Calculations on VPdSe₄ (P3̄m1, No. 164) with PBEsol (remark: the magnetic order is undecided) yield a net magnetization of 0.20 μB/atom.
With HSE06, we obtain for Cd₂NiO₄H₂ (R3̄m, No. 166) a maximum atomic magnetic moment μ_max of 1.72 μ_B and a magnetization of 0.00 T.
Calculations on Mn3PtB (Pm-3m) with r²SCAN yield a maximum atomic magnetic moment μ_max of 3.16 μ_B, a magnetization of 0.00 T, an absolute DOS spin polarization at E_F of 0.00 % and an E(lowest non-FM order) − E(FM) of -83 meV per magnetic atom.
With r²SCAN, we obtain for K₂Se₂O₇(0 1 0) surface (C2/c, No. 15) an E_surf of 0.21 J m-2.
Calculations on BaYO₄B (Amm2, No. 38) with r²SCAN yield a calculated E_g of 4.35 eV.
With r²SCAN, we obtain for Sn₂PtLi (P3̄m1, No. 164) (no spin) an enthalpy of formation of -0.37 eV atom⁻¹.
Calculations on W2MoO7 (P1) with r²SCAN+U+rVV10 yield a volume per atom of 13.6 Å^3/atom.
With r²SCAN, we obtain for apatite-type Ba₁₀P₆O₂₄S a volume per atom of 17.1 Å^3/atom. Experiment gives Ba10P6O24S (P-3) a volume of 17.00 Å³/atom (diffraction).
Calculations on Fe₄LuP₂(2 1 1) surface (P4₂/mnm, No. 136) with r²SCAN yield an E_surf of 1.66 J m-2.
Calculations on pyrochlore gadolinium ruthenate with r²SCAN yield a volume per atom of 12.2 Å^3/atom.
Calculations on Ca3AsN (Pm-3m) with HSE06 yield a calculated E_g of 1.48 eV.
With r²SCAN, we obtain for TiGa₂O₂ (Cm, No. 8) (remark: the magnetic order is undecided) a maximum atomic magnetic moment μ_max of 0.28 μ_B, a magnetization of 0.04 T and an absolute DOS spin polarization at E_F of 44 %.
With r²SCAN, we obtain for Ir₃Sm₃O₁₁ (Pn3̄, No. 201) (remark: 4f moments left out; the magnetic order is undecided) a maximum atomic magnetic moment μ_max of 0.51 μ_B, a magnetization of 0.00 T and an E(lowest non-FM order) − E(FM) of -19 meV per magnetic atom.
Calculations on MgRu5 (Pm) with r²SCAN yield a net magnetization of 0.00 μB/atom.
With r²SCAN, we obtain for ZrZnBa₂S₅ (Cm, No. 8) a calculated E_g of 1.54 eV.
With r²SCAN, we obtain for TaCu₂O₃ (P1, No. 1) a mass density of 7.53 g/cm³, a decomposition energy ΔE_d (compound minus competing phases) of 41 meV per atom, a cohesion energy of 5.93 eV atom⁻¹ and a DOS at E_F of 0.05 per eV per atom.
With r²SCAN+rVV10, we obtain for TaInF₈ (P2₁/c, No. 14) an enthalpy of formation of -3.21 eV atom⁻¹.
Calculations on CuVSi (P2₁/c, No. 14) with r²SCAN yield a volume per atom of 12.4 Å^3/atom.
With r²SCAN, we obtain for NiCo₄(0001) surface (P6₃/mmc, No. 194) an electron work function of 4.90 eV.
With r²SCAN+rVV10, we obtain for Ir₂Ni₂S₅ (I4̄, No. 82) an enthalpy of formation of -0.51 eV atom⁻¹.
With r²SCAN, we obtain for SnGe2 (P63/mmc) an enthalpy of formation of 0.30 eV atom⁻¹.
With r²SCAN+rVV10, we obtain for Li4BaTe3 (R-3m) a volume per atom of 28.0 Å^3/atom.
With PET-MAD, harmonic, on a structure that the potential relaxed and DFT didn't, we obtain for AlAg₃P₂ (Pm, No. 6) a lowest zone-center optical phonon frequency (MLIP, imaginary shown as negative) of -10 cm⁻¹, a highest zone-centre mode wavenumber from an ML force field neglecting LO/TO splitting of 474 cm⁻¹, a phonon ω_min over cell-doubling q (ML potential, < 0 if imaginary) of -10 cm⁻¹ and a MLIP maximum phonon frequency of 474 cm⁻¹.
Calculations on Fe₃CdAg₃F₁₄ (R3̄m, No. 166) with r²SCAN yield an enthalpy of formation of -2.16 eV atom⁻¹.